Computed values

crystal & symmetry & case & method & remark & result & lab value \\
\hline
LaCoSiP & P4/nmm & - & r²SCAN & - & formation energy -1.0 eV per atom & - \\
ZrScCu$_4$Ag$_6$ & Pmn2$_1$, No. 31 & 2 + 2 superlattice & MACE-MPA-0 (machine-learned potential) & - & volume per atom 17 Å^3/atom & - \\
TaNbCSe$_2$ & - & two-dimensional crystal, two layers, parallel, Se over Nb & r²SCAN+D3(BJ) & doubtful & DOS within ~0.2 eV of E$_F$ 0.226 states/eV per atom & - \\
MnCdSe$_2$ & P$\bar{3}$m1, No. 164 & 1 + 1 superlattice & LDA & - & largest atomic spin magnetic moment 4.107 μ_B & - \\
Au$_8$CuAgIn$_2$ & Pmmm, No. 47 & 1 + 1 superlattice & r²SCAN & - & formation energy -0.1 eV per atom & - \\
Ba$_3$Sr$_3$Sn$_2$O$_2$ & R$\bar{3}$m, No. 166 & 1 + 1 superlattice & HSE & - & theoretical band-gap energy 0.0 eV & - \\
Pd$_3$Pt$_3$Cu$_4$ & P2/c, No. 13 & 2 + 2 superlattice & r²SCAN+D3(BJ)-ATM & - & DOS within ~0.4 eV of E$_F$ 0.777 states/eV per atom & - \\
Zr$_6$MnInBi & P$\bar{6}$, No. 174 & - & LDA & - & DOS within ~0.4 eV of E$_F$ 1.099 states/eV per atom & - \\
rock-salt CdTe & Fm-3m & - & r²SCAN-L & - & volume per atom 28 Å^3/atom & CdTe (F-43m): volume 34.01 Å³/atom (diffraction) \\
TiV2MoN2 & Imm2 & - & PBEsol+DMFT & - & maximum PM-phase persistent d-shell moment 0.289 μ_B; largest equal-time local magnetic moment of any d shell 1.845 μ_B; m*/m$_{band}$ 1.304 & - \\
wurtzite GaAs & - & - & HSE03 & - & CBM effective mass 0.06 m0 & GaAs (phase not stated): electron mass 0.067 m_e (isotropic) \\
Na$_2$SrS$_2$ & P$\bar{3}$m1, No. 164 & - & WC & - & CBM effective mass 0.27 m0 & - \\
ZrCuGa & P63/mmc & - & HSE & - & theoretical band-gap energy 0.0 eV & - \\
AgSb & Pmma, No. 51 & - & r²SCAN & - & DOS within ~0.4 eV of E$_F$ 0.347 states/eV per atom & - \\
LaYZn2As2O2 & P4mm & 1 + 1 superlattice & HSE & - & median photon energy hν for optical transitions 4.917 eV & - \\
LiBa$_2$CuO$_4$ & P4/mmm, No. 123 & - & PBEsol+DMFT & - & maximum PM-phase persistent d-shell moment 0.017 μ_B; largest equal-time local magnetic moment of any d shell 0.799 μ_B & - \\